DFT results

KCoHf$_2$F$_{11}$ in #12 by PBE+U → unit-cell parameter a 9.385 Å, lattice constant b 7.043 Å, lattice constant c 7.744 Å, β (conventional cell) 114.7 degrees
NbMoReWS$_8$ in #25, biaxial ε$_∥$ = +2%, (010) plane by PBE+D3(BJ) → volume 17.9 Å³/atom
zinc-blende CdSe in F-43m, at 6 GPa by DFT-PBEsol → volume 25.7 Å³/atom [experimental value: CdSe (P63mc) at ambient pressure: volume = 28.05 Å³/atom (diffraction)]
PtPdNi$_2$ in #139 by EAM (force field) (remark: without LO-TO splitting) → highest Γ-point phonon frequency 258 cm^-1